Crystal  Space group  measured  Theory  Formation enthalpy [eV atom⁻¹]
rhombohedral ordered Ba0.2Sr0.8S  R-3m  -  r²SCANh  -2.5
rhombohedral CaY2Te4 (calcium yttrium telluride)  R-3m  -  r²SCAN+rVV10  -1.7
CaIr4Zn2Ge2  I4/mmm  -  r2SCAN meta-GGA  -0.5
rhombohedral AlB2LuO6  R-3  -  DFT (PBE)  -2.9
Ca13Pt2Cd2  Immm  -  r2SCAN meta-GGA  -0.4
Na3MoO3N  Pmn21  -  r2SCAN meta-GGA  -1.7
MnTiCl4  P2/m  -  r²SCAN+U+rVV10  -1.8
trigonal Al2Ge2MgN4  P-3m1  -  r²SCAN+rVV10  -0.8
tetragonal intermetallic OsInGa2  P4_2/mnm  -  r2SCAN meta-GGA  -0.2
trigonal TmScS2 (thulium scandium sulfide)  P-3m1  -  DFT (PBE)  -1.8
orthorhombic intermetallic LuThPd2  Pmma  -  r2SCAN meta-GGA  -0.9
CsNiCl3-type Br3CdCs  -  formation enthalpy -743 kJ/mol, or -1.54 eV/atom (powder, 298.1 K, solution calorimetry)  r²SCAN+rVV10  -1.5
orthorhombic AuBrHgS  Pmma  -  HSE06+D3  -0.2
Li2MnScO4  P-1  -  r2SCAN meta-GGA  -2.6
trigonal As2Cs2O6RbSc  P-3m1  -  r2SCAN meta-GGA  -2.1
epsilon-Fe2O3  -  formation enthalpy -797.9 kJ/mol, or -1.654 eV/atom (acid solution calorimetry)  r²SCAN+U  -1.7
rhombohedral COSc2  R-3m  -  r2SCAN meta-GGA  -2.1
monoclinic CaFeF6 (calcium iron fluoride)  P2_1  -  r²SCAN+U  -2.9
Mn5O8(OH)2  Cm  -  PBE+U  -1.7
hexagonal Ac3HfAs5 (actinium hafnium arsenide)  P6_3/m  -  r2SCAN meta-GGA  -1.5
BaReF6  R-3m  -  r2SCAN meta-GGA  -3.1
monoclinic F3Hg3O2Tl  Cm  -  DFT (PBE)  -1.0
Sr3IrCl3  Pm-3m  -  r2SCAN meta-GGA  -1.8
orthorhombic CsF3MoO2  Imma  -  DFT (PBE)  -2.5